We ran DFT (PBEsol) on Heusler Ru2AlTi (110) (8.5 Å film) and found that its DOS within ~0.2 eV of EF is 0.698 states/eV per atom. We ran DFT (PBE) on Pt2SrBaSb6 (110) (Amm2) (8.0 Å film) and found that its surface energy γ is 0.30 J/m2. We ran DFT (PBEsol) on Zn2MgSe3 (P3m1) and found that its formation energy is -0.83 eV per atom. When GaSc3In2N6 (Cm) is calculated with DFT (PBEsol), the volumetric mass density is 5.093 g/cm3, the average nearest-neighbor distance is 2.055 Å, the a is 18.12 Å, the b is 3.468 Å, the lattice parameter c is 5.378 Å and the ∠(a, c) of the conventional cell is 90.11 degrees. When Al5P2As3 (100) (Imm2) (7.9 Å film) is calculated with DFT (PBEsol), the ionization potential is 5.54 eV. We ran MS2 on a two-dimensional structure of Sn2GeSe6 (R-3) (2 layers) and found that its computed VBM–CBM gap is 0.61 eV. We ran DFT (PBEsol) on beta-RuP4 (001) (P-1) (11.6 Å film) and found that its computed VBM–CBM gap is 0.20 eV. Measurements on bulk RuP4 (h, triclinic, P-1) find a band gap of 0.64 eV (powder, 400 to 550 K, thermal gap, twice the resistivity activation energy, resistivity vs temperature). When CsCl-type TiRu (110) (10.8 Å film) is calculated with DFT (PBEsol), the DOS within ~0.2 eV of EF is 0.677 states/eV per atom. We ran DFT (PBE) on a neutral vacancy on the O sublattice (site 3 of 3) in Co5NaO3F5 (Cm) (28-atom cell) (remark: not the ground state) and found that its net μ_spin per cell is 28 Bohr magnetons and its maximum local spin moment is 2.471 Bohr magnetons. We ran HSE06@PBE on Mg3As2 (Pn-3m) and found that its computed VBM–CBM gap is 1.40 eV. Experimentally, Mg3As2 (cubic, Ia-3) has a band gap of 2.6 eV. When Ca4As2Se (P-6m2) is calculated with DFT (PBEsol), the volumetric mass density is 3.060 g/cm3, the average nearest-neighbor distance is 2.870 Å, the a is 4.732 Å, the lattice parameter c is 10.89 Å and the mean interatomic distance between arsenic and its 3 nearest neighbouring atoms is 2.842 Å. We ran DFT (PBE) on WTa (010) (Cmmm) (13.9 Å film) and found that its electron work function is 4.78 eV. When Pb4AuRh (100) (I422) (13.9 Å film) is calculated with PET-OMAD-S (machine-learned potential), the surface energy γ is 0.46 J/m2. We ran r2SCAN meta-GGA on Cd substituting for Na in NaSi2N3 (Cmc2_1) (16.7% Cd) and found that its net μ_spin per cell is 0.999 Bohr magnetons and its maximum local spin moment is 0.318 Bohr magnetons. When SnGe3 (11-20) (R3m) (8.3 Å film, hydrogen-capped) is calculated with DFT (PBE) (remark: doubtful: it includes the strain energy of another functional's geometry), the surface energy referenced to the bulk and molecular H2 is 0.351 J/m2. We ran r2SCAN+rVV10 on a two-dimensional structure of MnSb2F12 (P-1) (1 layer) (remark: doubtful) and found that its harmonic mean of the directional hole effective masses is 4.210 m_0. When a two-dimensional structure of orthorhombic Bi2Se3 (1 layer) is calculated with r2SCAN+D3(BJ), the computed VBM–CBM gap is 1.50 eV. When Bi2Se3 (tetradymite-type layered, R-3m) is measured, the optical gap is 0.63 eV (few layers, film, 3 layers, optical absorption). We ran DFT-LDA on α-V2O5 (010) (17.3 Å film) (remark: doubtful: it includes the strain energy of another functional's geometry) and found that its surface energy γ is 0.97 J/m2. We ran PBE+D3(BJ) on a two-dimensional structure of δ-CdI2O6 (2 layers) and found that its ionization potential is 6.25 eV. When CrVAs2 (010) (Pmc2_1) (12.3 Å film) is calculated with r2SCAN meta-GGA, the electron work function is 3.42 eV. When RuLaSr2O6 (R-3) is calculated with optB88-vdW (remark: doubtful: the gap is so narrow that the bands may be inverted), the harmonic mean of the directional hole effective masses is 3.850 m_0. When Cu2O (Pn-3m) is calculated with PBEsol+U, the computed lowest direct bandgap is 0.734 eV. Measurements on it find a band gap of 2.1 eV (direct). We ran PBE0@PBE on CsZnBAsPO8 (P1) and found that its computed VBM–CBM gap is 7.00 eV. When a neutral vacancy on the As sublattice (site 2 of 2) in aktashite (Hg3Cu6As4S12) (25-atom cell) is calculated with PBEsol+D3(BJ), the computed widest gap in the density of states around EF is 0.422 eV and the computed energy gap between occupied and unoccupied states is 0.000 eV. When a neutral Ir antisite on the Zr site in Ir2TaZrSi2 (Pmn2_1) (24-atom cell, from the pure elements) is calculated with r2SCAN meta-GGA, the formation energy is 2.64 eV. When L12 Pd3Ti (111) (8.9 Å film) is calculated with SevenNet-l3i5 (machine-learned potential), the surface energy γ is 1.21 J/m2. We ran DFT (PBE) on the (110) surface of FeCo3 (P4/mmm) (3.5 Å film) and found that its net magnetic moment μ is 2.12 μ_B/atom. We ran PBE+D3 on a two-dimensional structure of AsP (C2) (1 layer) and found that its ionization potential is 4.52 eV. When CuAu-type BiNa (110) (12.0 Å film) is calculated with DFT (PBEsol), the DOS within ~0.2 eV of EF is 0.545 states/eV per atom. When the (001) surface of LiAlO2 (P41212) (7.9 Å film) is calculated with DFT (PBE), the average nearest-neighbor distance is 1.764 Å, the film thickness t from the outermost nuclear positions is 6.444 Å and the shortest interatomic distance d_min is 1.674 Å. We ran DFT (PBE) on TeSe (P4/mmm) and found that its V/N is 27.6 A^3/atom. We ran r2SCAN meta-GGA on Ra (Im-3m) and found that its V/N is 72.8 A^3/atom. Experimentally, Ra (Im-3m) has a volume of 68.22 Å³/atom (diffraction).